First-principles data

Q: What does PBE give for H_i (q = 0) in rutile vanadium dioxide in P42/mnm, No. 136 (supercell of 24 atoms, under oxygen-rich conditions) (remark: doubtful: it includes the strain energy of another functional's geometry)?
A: The formation energy is -0.09 eV.

Q: What does vdW-DF-cx give for TaNb2W3C5 in Cm, No. 8?
A: The density of states within about 0.4 eV of the Fermi level is 0.393 states/eV per atom.

Task: estimate the PBEsol result for LiNO2 in Imm2, No. 44 (remark: doubtful: it includes the strain energy of another functional's geometry).
Answer: formation energy -0.98 eV/atom
Experimentally, LiNO2 (phase not stated) has a formation enthalpy of -372.4 kJ/mol (298 K).

Task: estimate the r²SCAN result for Si_Al in full-Heusler TiRu2Al (on 1 of 8 sublattice sites).
Answer: substitution energy -0.59 eV

Q: What does LDA give for V_Mo (q = 0) (site 2 of 4) in Mo4SSe7 in P3m1, No. 156 (36-atom supercell) (remark: doubtful)?
A: The net spin moment of the cell is 0.000 μB.

Task: estimate the WC result for a (0001) slab of Sb (antimony) (with a thickness of about 7 Å) (remark: doubtful).
Answer: density of states within about 0.2 eV of the Fermi level 0.081 states/eV per atom

Task: estimate the LDA+SOC result for Mg3Au in P63/mmc, No. 194 (remark: doubtful: it includes the strain energy of another functional's geometry).
Answer: formation energy -0.43 eV/atom

Task: estimate the PBE0@PBE result for a two-dimensional structure of CdTeMoO6 in P-421m, No. 113 (1 monolayer).
Answer: electron affinity 3.86 eV

Task: estimate the LDA result for the (010) surface of Sb4Se3Te3 in C2/m, No. 12 (4.2 Å thick) (remark: doubtful: it includes the strain energy of another functional's geometry).
Answer: surface energy 0.32 J/m2

Task: estimate the PBEsol result for the (001) surface of TiWAl in Fmm2 (14.0 Å film).
Answer: surface energy 2.33 J/m2

Task: estimate the PBEsol result for As substituting for S in ZnS in R3m (under -1% of biaxial strain in the (111) plane, 1 in 16).
Answer: calculated widest gap near the Fermi level 1.762 eV and calculated gap between filled and empty levels 0.000 eV
Measurements on undoped ZnS (F-43m) find a band gap of 3.7 eV (295 K, optical transmission).

Q: What does LDA give for a two-dimensional structure of In2SeS in R3m, No. 160 (4 ML) (remark: doubtful)?
A: The hole mass (harmonic mean over directions) is 2.098 m_e.

Q: What does PBEsol give for N_O (next to 3 Rh) in RhIrO4 in Pmn21, No. 31 (N doping level: 6.25%)?
A: The density of states within about 0.4 eV of the Fermi level is 0.473 states/eV per atom.

Q: What does RPBE+D3 give for a two-dimensional structure of SnGeS2Se2 (remark: doubtful: the cell and its end members may not have kept one structure)?
A: The energy of mixing from SnSSe and GeSSe as such sheets is 18.46 meV/atom.

Q: What does PBE give for RhCo4Ni2 in R3m, No. 160?
A: The magnetic moment is 1.25 μB/atom.

Q: What does HSE06 give for In2Ga2AlSb5 in R3m?
A: The calculated smallest direct gap is 0.259 eV.

Task: estimate the r²SCAN result for a (001) slab of SiO2 (silica) (with a thickness of about 8 Å).
Answer: calculated band gap 3.15 eV

Task: estimate the r2SCAN+rVV10 result for Se_P in BaPtP in P213, No. 198 (on 1 of 8 sublattice sites) (remark: doubtful: it includes the strain energy of another functional's geometry).
Answer: substitution energy 0.02 eV

Task: estimate the SevenNet-l3i5 (machine-learned potential) result for LiCrPBr in P3m1, No. 156 (remark: without LO-TO splitting).
Answer: highest zone-center phonon 366 cm-1

Q: What does r²SCAN give for the (100) surface of PtPdGe2 in Pmn21, No. 31 (7.4 Å thick)?
A: The work function is 4.70 eV.

Task: estimate the SevenNet-0 (machine-learned potential) result for V_Ti (q = 0) (next to 3 C and 3 N) in Ti4CN3 in R-3m, No. 166 (pure-element reservoirs, 32-atom supercell).
Answer: formation energy 5.08 eV

Task: estimate the SevenNet-l3i5 (machine-learned potential) result for the (010) surface of ZrTa in Cmmm, No. 65 (9.5 Å thick).
Answer: surface energy 1.06 J/m2

Q: What does LDA give for V_Ba (q = 0) in BaAl4 in I4/mmm, No. 139 (25-atom simulation cell, +1.5% equibiaxial strain parallel to (001))?
A: The mean outward shift of the defect site's first shell of neighbours is -0.023 Å and the largest shift of a host atom is 0.036 Å.

Task: estimate the r2SCAN+D3(BJ) result for In_Ga (q = 0) (site 2 of 2) in InGa5As6 in P31m, No. 157 (pure-element reservoirs, 36-atom supercell) (remark: doubtful: it includes the strain energy of another functional's geometry).
Answer: formation energy 0.34 eV

Task: estimate the r²SCAN result for the (010) surface of fergusonite yttrium niobate in C2/c, No. 15 (16.4 Å thick).
Answer: mean distance to the nearest neighbour 1.937 Å, distance between the film's outermost nuclei 15.63 Å and shortest distance between two atoms 1.836 Å

Q: What does rev-vdW-DF2 give for the (100) surface of Ti2W3 in C2/m, No. 12 (6.4 Å thick) (remark: doubtful: it includes the strain energy of another functional's geometry)?
A: The surface energy is 3.57 J/m2.

Task: estimate the GLLB-SC result for Sn3S5Se in Cm, No. 8.
Answer: calculated smallest direct gap 2.025 eV

Q: What does r²SCAN give for C_Ge (site 4 of 5) in SiGe7 in Amm2, No. 38 (on 1 of 28 sublattice sites)?
A: The lattice constant a is 3.936 Å, the lattice constant b is 9.580 Å, the lattice constant c is 9.692 Å, the mean distance from the doped site to its 4 nearest neighbours is 2.089 Å and the change in volume per atom is -3.764 %.

Task: estimate the PET-OMat-S (machine-learned potential) result for the (100) surface of TaNbRu2 in P2/m (4.5 Å film).
Answer: surface energy 2.01 J/m2

Q: What does LDA give for a neutral Cu vacancy in WMoCuAl5 in P4/mmm (32-atom cell)?
A: The density of states within about 0.4 eV of the Fermi level is 0.199 states/eV per atom.

Task: estimate the PBE+D3(BJ) result for HgMgS2 in P3m1, No. 156.
Answer: electron effective mass 0.12 m_e

Q: What does r²SCAN give for HfMoN2 in P-6m2, No. 187?
A: The density of states within about 0.4 eV of the Fermi level is 0.404 states/eV per atom.